Computed values

Compound  Symmetry  System  Method  Volume per atom [Å³/atom]  measured
MnFe2Co4Pt2  P3m1  -2% biaxial strain in the (0001) plane  MACE-MPA-0 (machine-learned potential)  12.4  -
K2Li2HfSe4  C2/m  -  r2SCAN meta-GGA  24.2  -
Lu3CP  Cmcm  -  r2SCAN meta-GGA  19.0  -
CoSn  C2/m  -  r²SCAN+rVV10  15.9  -
Cs<sub>2</sub>NaZnF<sub>6</sub>  Fm-3m  under biaxial strain of +0.5% in the (111) plane  r2SCAN meta-GGA  16.6  -
RbRhSe2  R-3m  -  PET-OMat-S (machine-learned potential)  24.6  -
B<sub>7</sub>N<sub>3</sub>As<sub>2</sub>Sb<sub>2</sub>  R3m  -  GGA-PBEsol  11.5  -
MgPtGa  P-62m  -  SCAN+rVV10  16.2  -
VSn<sub>4</sub>S<sub>10</sub>  P-3m1  -  rev-vdW-DF2  21.9  -
LaPtPd2Ga2  Cmmm  -3.6% biaxial strain in the (010) plane  GGA-PBEsol  17.2  -
scheelite-type ScVO4  I41/a  -2.4% uniaxial strain along [110]  HSE06 hybrid DFT  10.4  unstrained ScVO4 (I41/amd): volume 11.79 Å³/atom (296 K, diffraction)
Sr<sub>5</sub>O<sub>4</sub>Se  C2/m  -  HSE06 hybrid DFT  20.5  -
Ti<sub>2</sub>FeIr<sub>2</sub>CoAl<sub>2</sub>  P-4m2  -  MACE-MPA-0 (machine-learned potential)  13.6  -
kesterite Ag<sub>2</sub>ZnSiS<sub>4</sub>  -  under biaxial strain of -4.5% in the (001) plane  SevenNet-l3i5 (machine-learned potential)  20.8  -
LuAgSi  P-62m  -  MACE-MPA-0 (machine-learned potential)  19.2  -
Ta<sub>3</sub>Cr<sub>2</sub>  I4/mmm  under biaxial strain of +2.4% in the (001) plane  PET-OMat-S (machine-learned potential)  16.0  -